Calculated properties

KLuAg8Sb4 (C2/m, no. 12) by DFT (PBE) → density of states within about 0.4 eV of the Fermi level 0.206 states/eV per atom
CrAsS4, two-dimensional (2D) nanosheet, in-plane ε_xx = ε_yy = +1.5% by r2SCAN meta-GGA (remark: not the ground state) → theoretical band gap 0.81 eV
Mg2ZnO3 (Immm, no. 71), biaxially strained by +2% in the (010) plane by DFT (PBE) → theoretical smallest direct gap 3.047 eV
willemite-II silicon nitride (I-43d, no. 220) by DFT (PBE) (remark: without LO-TO splitting) → highest zone-center phonon 906 cm⁻¹; vs experiment: Si3N4 (beta, P63/m): highest zone-centre phonon = 1045 cm⁻¹ (ceramic, 300 K, micro-Raman)
calcium chloride (CaCl2), two-dimensional (2D) nanosheet, uniaxially strained in-plane by +1.5%, normal to a shortest lattice vector by DFT (PBEsol) → mean distance to the nearest neighbour 2.725 Å, height between the outermost atoms 2.758 Å, shortest distance from Cl to its first shell of neighbours 2.725 Å, longest distance from Cl to its first shell of neighbours 2.740 Å, transverse strain in the plane -0.311 %
cubic perovskite lead metastannate, lattice parameters set to BaSnO3 values by r2SCAN meta-GGA → mean distance to the nearest neighbour 2.239 Å, mean distance from the Pb site to its 12 nearest neighbours 2.924 Å
SnGeO4 (Cmmm), -2% biaxial strain in the (001) plane by DFT-LDA (remark: without LO-TO splitting) → highest zone-center phonon 832 cm⁻¹
CsSnCl2Br perovskite (P4/mmm, no. 123), biaxially strained by +2% in the (001) plane by HSE06@PBE → theoretical smallest direct gap 1.363 eV; vs experiment: unstrained CsSnCl2Br (alloy, Pm-3m): band gap = 2.42 eV (diffuse reflectance)